DFT-PBEsol gives CuGaCl4 (Cmmm) (at 6 GPa) an average volume per atom of 18.2 Å3/atom. Experimentally, CuGaCl4 (P-42c) at ambient pressure has a volume of 24.90 Å³/atom (288 K, diffraction).

PET-MAD-S 1.6+D3(BJ) (machine-learned potential) predicts that the zirconium titanium oxide ZrTiO₄ (Pmma) ([010] axis strained uniaxially by +1.5%) has an average volume per atom of 12.8 Å3/atom.

DFT-PBE predicts that the lanthanum titanium aluminum oxide La₃TiAl₂O₉ (P4/mmm) ([110] axis strained uniaxially by +1%) has an average volume per atom of 11.6 Å3/atom.

PET-OMat-S (machine-learned potential) predicts that In₂PAs (P-4m2) has an average volume per atom of 28.0 Å3/atom.